- NbIn in R3̄m: SevenNet-l3i5 (machine-learned potential) volume 20.5 Å³/atom
- LaAgPb in P6₃mc: OFR2 volume 26.6 Å³/atom
- OsRuN4 in P2/m, 1 + 1 superlattice: r²SCAN volume 9.0 Å³/atom
- rhombohedral BiAlO₃ in R3c: r²SCAN volume 11.1 Å³/atom
- YSi2 in P6/mmm: r²SCAN+D3(BJ)+SOC volume 18.8 Å³/atom [observed: volume 17.71 Å³/atom (diffraction)]
- HfSnTe₄ in P3m1, superlattice with a 2 + 2 repeat: SOGGA volume 29.4 Å³/atom
- Ga₃P₂As in I4̄m2: GFN1-xTB (tight binding) volume 23.0 Å³/atom
- LiBaCaCuO₄ in Pmm2, superlattice with a 2 + 2 repeat: HSE volume 13.4 Å³/atom
- HfFeIrGa in F4̄3m: PET-OMat-S (machine-learned potential) volume 14.8 Å³/atom
- Rb2TeSeS4 in P1: HSE volume 32.6 Å³/atom
- magnesium tin nitride in Cm: SCAN volume 13.9 Å³/atom
- Rb₂SrCaAsP in Pmm2, superlattice with a 1 + 1 repeat: BEEF-vdW volume 37.4 Å³/atom
- Co2NiAl in Fm-3m: GGA-PBEsol volume 10.9 Å³/atom
- Mo₂NiPt in P2/m, superlattice with a 2 + 2 repeat: GGA-PBEsol volume 13.9 Å³/atom
- Ba₂PtAu in R3m: r²SCAN+SOC volume 40.2 Å³/atom
- CV₂ in P3̄m1: GGA-PBEsol volume 10.7 Å³/atom [observed: CV2 (Pbcn): volume 10.99 Å³/atom (diffraction)]
- CdZn₂SeTe₂ in C222: HSE volume 26.0 Å³/atom
- CdI2-type palladium ditelluride: rVV10 volume 26.2 Å³/atom [observed: volume 23.90 Å³/atom (113 K, diffraction)]
- Y6ZnCdN2 in P4/mmm, 1 + 1 superlattice: PET-OMat-S (machine-learned potential) volume 21.7 Å³/atom
- La2Y2GePTe2 in Cmm2, 2 + 2 superlattice: GGA-PBEsol volume 28.0 Å³/atom
- silver(III) oxide in Fdd2: MACE-MPA-0+D3(BJ) (machine-learned potential) volume 12.8 Å³/atom [observed: volume 12.36 Å³/atom (diffraction)]
- gamma′-Cu₃Al: r²SCAN+rVV10 volume 11.9 Å³/atom
- TiAg in Pmma: HSE volume 17.4 Å³/atom [observed: TiAg (P4/mmm): volume 17.17 Å³/atom (diffraction)]
- MoRuSi in Pnma: r²SCAN volume 13.9 Å³/atom
- Ni₃Sn in Pmmn: r²SCAN volume 12.6 Å³/atom [observed: Ni3Sn (Fm-3m): volume 13.37 Å³/atom (diffraction)]
- hafnium oxide in Pmn2₁: PET-OMat-S+D3(BJ) (machine-learned potential) volume 11.1 Å³/atom [observed: HfO2 (P21/c): volume 11.53 Å³/atom (diffraction)]
- ZrMnZn3Cu in R3m: GGA-PBEsol volume 14.1 Å³/atom
- Nb₂Co₄AlGa in P4/mmm, superlattice with a 1 + 1 repeat: WC volume 12.9 Å³/atom
- TaW₃ in Immm: r²SCAN volume 16.4 Å³/atom